First-principles data

GdAlO3 perovskite (Pnma), (010) face | r2SCAN | surface energy per unit area 1.66 J/m²
NaBaBr3 (Pnma) | Boltzmann equation in r2SCAN | proportion of κ_L due to wave-like phonon tunnelling at room temperature (Boltzmann equation, r2SCAN) 44.00 % | r2SCAN Boltzmann-equation mean phonon linewidth relative to frequency at room temperature 7.20 %
Os2O3Br4 (Pmmm) | r2SCAN+rVV10 | max. atomic moment 0.38 μ_B | magnetization 0.00 T | absolute DOS spin polarization at E_F 0.00 % | energetic preference for ferromagnetism over the lowest-lying alternative ordering -25 meV per magnetic atom
PbBi2Te2Se2 (R-3m), (0001) face | r2SCAN+rVV10 | surface energy per unit area 0.15 J/m²
Ni2InO4 (Fd-3m), double counting: following, bands: r2scan, kelvin: 600, wavelength: 5000 | r2SCAN+DMFT at 600 K with no U on the anions | E_g from paramagnetic DMFT optics 0.0 eV | DMFT-calculated reflectivity R at λ = 5000 nm 78 % | DMFT absorption coefficient at 5000 nm 17.8 per μm | ∫σ_DMFT(ω)dω/∫σ_band(ω)dω for ħω below 0.5 eV 35 % | solar absorptance α_s of a planar surface (DMFT) 76 % | light transmittance τ_v (metal film, thickness 10 nm, DMFT) 70 %
YSb2O4Cl (P4212), (001) face | r2SCAN | surface energy per unit area 0.16 J/m²
Cs2Cu2GeTe4 (Ibam), start: r²SCAN | GW (G0W0@r2SCAN) | calculated electronic band gap 1.09 eV
BiSbS3 (Pnma) | HSE06+D3 | calculated min. direct gap 1.77 eV | crystal density 6.08 g cm⁻³ | E_hull (compound itself excluded from the hull) 5 meV/atom
CaSnO3 (R-3) | r2SCAN | elastic shear modulus 61 GPa | Young's modulus E 160 GPa [experiment: CaSnO3 (Pnma): shear modulus = 89.3 GPa (powder, ultrasonic interferometry)]
CsBaAsSe4 (Pnma), (100) surface | r2SCAN+rVV10 | surface energy per unit area 0.20 J/m²
CaGeO3 perovskite (Pnma) | HSE06 | calculated electronic band gap 3.91 eV
MgAl3SiP5 (C222), (501) face | r2SCAN+rVV10 | surface energy per unit area 1.12 J/m²
Ag3In4AsS6 (R3) | r2SCAN | bulk elastic modulus 58 GPa
Cs2Cd5SnSe8 (Cc) | r2SCAN+rVV10 | ΔE_f -0.88 eV per atom
NdSb2 (Cmce) | r2SCAN+rVV10 | bulk elastic modulus 63 GPa
rock-salt HgS | r2SCAN | crystal density 9.20 g cm⁻³ | cohesive energy E_c 1.77 eV per atom | electronic density of states at the Fermi level N(E_F) 0.51 per eV per atom [experiment: HgS (phase not stated): cohesive energy = 391 kJ/mol, or 2.03 eV per atom (heats of formation); HgS (red, hexagonal, P3121): density = 8.17 g/cm³ (298 K)]